Simulation summary

With r²SCAN, we obtain for a (211)-oriented surface of ScCu24Al7 (Pm-3m) a surface formation energy of 1.6 J/m².

With r²SCAN, we obtain for Zr2Ti2C3 (C2/m) a calculated energy band gap of 0.0 eV.

With r²SCAN, we obtain for Y5Sb4 (Cmce) a cell volume per atom of 28 Å^3/atom.

With r²SCAN, we obtain for a (001)-oriented surface of ordered SrSmGa0.75Al0.25O4 (C2) (against: CdTe) (remark: 4f levels left out) a semilocal ionization energy of 4.51 eV and an electron affinity (semilocal DFT) of 0.08 eV.

Calculations on HfSe2S (P21/m) with HSE yield a calculated minimum vertical gap between the valence and conduction bands of 1.47 eV and a calculated band gap with SOC of 1.20 eV.

Calculations on Zn2Pt3O8 (P4332) with r²SCAN yield a total magnetic moment per atom of 0.0 μB/atom.

Calculations on dipotassium hydrogen cyanurate (K2C3O3N3H) (Cmcm) with r²SCAN yield a theoretical density of 2.30 g/cm^3, a formation energy ΔEcp relative to the most competing phases of -22 meV atom⁻¹ and an E_coh of 5.17 eV/atom.

With r2SCAN+rVV10, we obtain for Na2Mo3Te4 (P-1) an E_f of -0.5 eV/atom.

With r²SCAN, we obtain for BaGa4O7 (P6_3/m) a theoretical density of 5.73 g/cm^3, a formation energy ΔEcp relative to the most competing phases of -6 meV atom⁻¹ and an E_coh of 5.09 eV/atom.

Calculations on RuGe2 (C2/m) with r²SCAN yield a cell volume per atom of 16 Å^3/atom.

With GGA-PBEsol, we obtain for a (11-21)-oriented surface of LaNi2Ir3 (P6/mmm) (treated as non-magnetic) a work function of 4.5 eV.

Calculations on Tl2CoTeO7 (Imma) with r2SCAN+U yield a B0 of 152 GPa.

With r²SCAN, we obtain for the (010) surface of CrB-type YSi (Cmcm) a r2SCAN E_ads(NH3, molecular) of -0.89 eV.

Calculations on Cs2InBr3F2 (P4/mmm) with r2SCAN+rVV10 yield a theoretical density of 4.55 g/cm^3, a formation energy ΔEcp relative to the most competing phases of 43 meV atom⁻¹ and an E_coh of 3.43 eV/atom.

Calculations on iron(II) orthogermanate (Fe2GeO4) (Fd-3m) with r2SCAN+U yield a cell volume per atom of 11 Å^3/atom. As measured, it has a volume of 10.63 Å³/atom (diffraction).

Calculations on Sc5Ir2Ga5 (Immm) with r²SCAN yield a cell volume per atom of 18 Å^3/atom.

Calculations on GdIn11Ge6Te35Se (P1) with r2SCAN+rVV10 (remark: the magnetic order is undecided) yield a largest site-resolved magnetic moment of 7.01 μB, a saturation magnetization of 0.04 T and a FM stabilisation energy against the most favourable competing order of 0.0 meV per magnetic atom.

Calculations on CsZr3CoP2S2 (R-3m) with r²SCAN yield a cell volume per atom of 20 Å^3/atom.

Calculations on a (301)-oriented surface of TiSi8N12 (P2_1/m) with r²SCAN yield a surface formation energy of 2.4 J/m².

Calculations on Pb12Ti11RuO35F (Fmm2) with r²SCAN (remark: the magnetic order is undecided) yield a largest site-resolved magnetic moment of 0.58 μB, a saturation magnetization of 0.01 T and a FM stabilisation energy against the most favourable competing order of 0.0 meV per magnetic atom.

Calculations on nickel tantalate (NiTa2O6) (Pbcn) with r2SCAN+U yield an E_f of -2.8 eV/atom.

With r²SCAN, we obtain for a (11-20)-oriented surface of GdCu5In (R-3m) a work function of 4.1 eV.

With r²SCAN, we obtain for a neutral vacant carbon site in PaZrC2 (R-3m) (C-rich conditions) a formation enthalpy of 1.7 eV.

Calculations on Cs6O3Te2 (Pm-3m) with r2SCAN+rVV10 yield a total magnetic moment per atom of 0.0 μB/atom.

Calculations on orthorhombic strontium zirconium trioxide (Pnma) with r²SCAN yield a cell volume per atom of 14 Å^3/atom. When it is measured, the volume is 13.79 Å³/atom (diffraction).

With r²SCAN, we obtain for T12-elemental silicon an E_f of 0.1 eV/atom.

Calculations on Ti5Si4 (P41212) (elements: metals) with r²SCAN yield a minimum site-exchange energy of two unlike atoms of 3.69 eV.

With r2SCAN+U, we obtain for AlTiO3 (P-1) a total magnetic moment per atom of 0.0 μB/atom.

With r²SCAN, we obtain for Mg7Pt9 (P4/mmm) a total magnetic moment per atom of 0.0 μB/atom.

Calculations on a hydrogen interstitial defect in ZrPd2 (I4/mmm) with r²SCAN yield a binding energy of a single interstitial H atom of 0.07 eV, a volume occupied by a single inserted H atom of 2.4 Å³ and a change in total magnetic moment of the cell on adding one H atom of 0.00 μB.

Calculations on RbLa2ThSb2Te2 (R-3m) with r2SCAN+rVV10 yield a B0 of 43 GPa.

Calculations on Sc6Ti20WC26 (Fm-3m) with r²SCAN (remark: the magnetic order is undecided) yield a largest site-resolved magnetic moment of 0.03 μB, a saturation magnetization of 0.02 T and an unsigned degree of spin polarisation at EF of 1 %.